{"compound": "KTaN2", "space_group": "Fd-3m", "method": "HSE06", "theoretical smallest direct gap [eV]": 2.377, "experiment": "KTaN2 (Pbca): band gap = 2.5 eV (powder, diffuse reflectance)"}
{"compound": "RuNiCo6", "space_group": "No. 25", "method": "MACE-MPA-0 (machine-learned potential)", "energy of formation [eV per atom]": 0.07}
{"compound": "Rb2TaNbO6", "space_group": "Imm2", "method": "LDA", "theoretical band gap [eV]": 2.40}
{"compound": "zinc-blende GaN", "space_group": "F-43m", "method": "vdW-DF3-opt2", "Poisson's ratio (Hill average)": 0.259, "Vickers hardness (empirical estimate) [GPa]": 15.58, "longitudinal speed of sound in a polycrystal [km/s]": 7.264, "transverse speed of sound in a polycrystal [km/s]": 4.143, "elastic Debye temperature [K]": 606.2, "experiment": "Knoop hardness = 1830 kgf/mm² (zincblende); GaN (P63mc): longitudinal speed of sound = 7.799 km/s (single crystal, average of measured single-crystal elastic constants), transverse speed of sound = 4.44 km/s (from the single-crystal elastic constants); GaN (wurtzite, P63mc): Poisson's ratio = 0.23, Debye temperature = 600 K"}
{"compound": "Sr2Zn3GaSn4", "space_group": "P-4m2", "method": "r2SCAN", "energy of formation [eV per atom]": -0.38}
{"compound": "Cs5AuAsP", "space_group": "R-3m", "system": "R-3m order with 0% unlike pairs", "method": "PBEsol", "volume [Å³ per atom]": 37.4}
{"compound": "Sr2UCu2S5", "space_group": "No. 12", "method": "r2SCAN", "largest spin moment on one atom [μB]": 2.083}
{"compound": "NbVN2", "space_group": "No. 25", "system": "uniaxial strain ε = +1% along [010]", "method": "TPSS", "density of states within about 0.2 eV of the Fermi level [states/eV per atom]": 0.126}
{"compound": "VCu2", "space_group": "No. 63", "method": "MACE-MPA-0 (machine-learned potential)", "shear modulus (Hill average) [GPa]": 49.81, "Young's modulus (Hill average) [GPa]": 133.6, "highest zone-centre vibration of the computed cell [cm⁻¹]": 225.1, "Poisson's ratio (Hill average)": 0.341, "longitudinal speed of sound in a polycrystal [km/s]": 5.113, "transverse speed of sound in a polycrystal [km/s]": 2.514}
{"compound": "NaScTi2O6", "space_group": "No. 146", "method": "PBEsol", "density [g/cm³]": 3.976, "mean distance to the nearest neighbour [Å]": 1.927, "lattice constant a [Å]": 5.242, "lattice constant c [Å]": 13.67, "mean distance from the Ti site to its 6 nearest neighbours [Å]": 1.982}
{"compound": "Al4BPAs4", "space_group": "No. 44", "system": "with the lattice vectors of Ga4BPAs4", "method": "HSE06", "theoretical smallest direct gap [eV]": 1.370}
{"compound": "MgGa2SSe3", "space_group": "No. 1", "system": "uniaxial strain ε = +1% along [001]", "method": "r2SCAN", "volume [Å³ per atom]": 24.8}
{"compound": "In2TaNbO8", "space_group": "P2", "method": "HSE06+BSE", "binding energy of the lowest direct exciton [eV]": 0.644, "energy of the lowest bright exciton [eV]": 4.572, "reflectance at 589 nm [%]": 15.43, "refractive index at 589 nm": 2.294}
{"compound": "BaMgTe2", "space_group": "No. 123", "method": "r2SCAN", "density [g/cm³]": 4.710, "mean distance to the nearest neighbour [Å]": 3.323, "lattice constant a [Å]": 4.702, "lattice constant c [Å]": 6.646, "mean distance from the Mg site to its 6 nearest neighbours [Å]": 3.324}
{"compound": "BaNiCu2", "space_group": "R3m", "system": "+1% biaxial strain in the (0001) plane", "method": "LDA", "density of states within about 0.2 eV of the Fermi level [states/eV per atom]": 0.559, "mean Fermi velocity [10⁵ m/s]": 4.942}
{"compound": "Ni5Cu", "space_group": "P4/mmm", "method": "SevenNet-l3i5 (machine-learned potential)", "volume [Å³ per atom]": 10.9}